Calculated properties

chalcopyrite GaLiSe2 by DFT-LDA => bulk modulus B 43 GPa
Ga2AlP3 [I-4m2] by DFT (PBEsol) => bulk modulus B 85 GPa
HfNiGe [F-43m] by DFT (PBEsol) => bulk modulus B 159 GPa
Al3Ru4Si [Im-3m] by DFT-LDA => bulk modulus B 249 GPa
L12 Ir3Nb by DFT (PBEsol) => bulk modulus B 349 GPa
AlTaWTi [F-43m] by DFT (PBEsol) => bulk modulus B 189 GPa
wurtzite InN [P63mc], +2.4% biaxial strain in the (0001) plane by DFT (PBEsol) => bulk modulus B 118 GPa; vs expt.: unstrained InN (P63mc): bulk modulus 125.5 GPa (powder, x-ray diffraction in a diamond-anvil cell)
TiHfN [Pmn21] by PET-OMat-S (machine-learned potential) => bulk modulus B 188 GPa
Ru2P [Fm-3m] by DFT (PBE) => bulk modulus B 248 GPa
PtSc [R-3m] by DFT (PBEsol) => bulk modulus B 152 GPa
Ru2NbTa [P4/mmm] by PET-OMAD-S (machine-learned potential) => bulk modulus B 236 GPa
zinc blende BeS by DFT (PBEsol) => bulk modulus B 97 GPa; vs expt.: bulk modulus 105 GPa
antifluorite K2PtCl6 [Fm-3m] by PET-MAD-S 1.6 (machine-learned potential) => bulk modulus B 16 GPa
ullmannite-type PdSbS [P213] by DFT (PBEsol) => bulk modulus B 106 GPa
purple plague (Al2Au) [Fm-3m] by PET-OMAD-S (machine-learned potential) => bulk modulus B 102 GPa
PdLi2O2 [Immm], [010] axis strained uniaxially by -2.25% by DFT (PBEsol) => bulk modulus B 106 GPa